Simulation summary

NiMo in P4/mmm was studied in PET-OMat-S (machine-learned potential), where its lowest zone-center optical phonon frequency (negative if imaginary) equals 176.2 cm-1.
hexagonal BN was studied in GFN1-xTB (tight binding), where its atomic volume equals 9.2 Å³ per atom. In experiments on it, the volume is 9.04 Å³/atom (diffraction).
AlN₂Sc in Pna2₁, No. 33 was studied in PBE, where its atomic volume equals 12.4 Å³ per atom.
O₂PbSeZr in P4/mmm, No. 123 (at 2.5 gigapascals) was studied in GLLB-SC, where its mh* (harmonic average over directions) equals 0.189 m₀.
anatase O₂Ti in I4₁/amd, No. 141 (uniaxially strained by +2% along [001], zero transverse strain) was studied in revPBE (remark: without LO-TO splitting), where its highest-frequency Γ mode without LO–TO splitting equals 586 cm-1. Experimentally, unstrained O2Ti (anatase, I41/amd) has a highest zone-centre phonon of 639 cm⁻¹ (powder, Raman).
A sheet of Sb4Ga2Se6Te3 (+2% biaxial strain in its plane) was studied in PBE+D3 (remark: doubtful), where its VBM depth below vacuum equals 4.73 eV.
Within PET-OMAD-S (machine-learned potential), CdS in P3₁21, No. 152 is found to have a total energy per atom referenced to the zinc-blende (B3) structure of 87.95 meV atom⁻¹.
Within PBE, GaPbPt₆ in P4/mmm, No. 123 (+0.5% (100) biaxial strain) is found to have an atomic volume of 16.5 Å³ per atom.
Within PBE, TaNbN2 in C2/m is found to have an atomic volume of 10.7 Å³ per atom.
Within r2SCAN, spinel MnO₄Ti₂ is found to have a magnetic moment per atom of 0.43 μ_B/atom.
Within LDA, Ga₃InP₄ in Cm, No. 8 (+1.2% (100) biaxial strain) is found to have an effective mass of electrons of 0.10 m₀.
Within PBEsol, Li2CuP in Fm-3m is found to have a formation energy of -0.30 eV/atom.
Al₂PSb in R3m, No. 160 (-2.4% (112̄0) biaxial strain, out-of-plane dimension fixed) was studied in PET-OMAD-S (machine-learned potential), where its lowest zone-center optical phonon frequency (negative if imaginary) equals 57.54 cm-1.
GeO₄Zr in Cmmm, No. 65 was studied in rigid-ion Morse (force field), where its lowest zone-center optical phonon frequency (negative if imaginary) equals 137.5 cm-1.
C₄Si₃Ta in P3m1, No. 156 was studied in PET-MAD-S 1.6 (machine-learned potential), where its atomic volume equals 11.3 Å³ per atom.
Within r2SCAN+D3(BJ), CO₂ in P6₃22, No. 182 is found to have a calculated direct band gap of 6.516 eV.
Within PBE+D3, rock-salt BrNa is found to have a relative permittivity εr (electronic contribution, averaged over directions) of 2.876, an isotropically averaged refractive index n(λ → ∞) of 1.696 and a birefringence n∥ − n⊥ relative to the optic axis of 0.000. When BrNa (Fm-3m) is measured, the electronic permittivity is 2.6 and the refractive index is 1.64 (single crystal, at 589.3 nm).
CoN₂Ta in P6̄m2, No. 187 was studied in PET-OMat-S (machine-learned potential), where its atomic volume equals 10.2 Å³ per atom.
Within CHGNet 0.3.0 (machine-learned potential), gamma-AlTi (at 6 gigapascals) is found to have an atomic volume of 15.5 Å³ per atom.
Within PBEsol, Mn2Co3Au3 in P-4m2 is found to have an atomic volume of 13.5 Å³ per atom.
InGaAlAs3 in Imm2 was studied in GW (G0W0 from PBE), where its calculated band-gap energy equals 1.26 eV.
CrHO₂ in Pm, No. 6 (uniaxially strained by +1.2% along [001]) was studied in PBEsol, where its atomic volume equals 8.3 Å³ per atom. Measurements on unstrained CrHO2 (Pmn21) find a volume of 7.82 Å³/atom (diffraction).
Within non-SCC DFTB (tight binding), SiO2 in P6222 (-2% biaxial strain in the (0001) plane) is found to have a strain energy Es of 4.485 meV atom⁻¹ and a mean in-plane normal stress in the tension-positive convention of -2.747 GPa.
Within PBEsol, SiMo4Ge7 in Pm (+1.5% biaxial strain in the (001) plane) is found to have a density of states within about 0.4 eV of the Fermi energy of 0.156 states/eV per atom, a strain energy Es of 7.349 meV atom⁻¹ and a mean in-plane normal stress in the tension-positive convention of 5.158 GPa.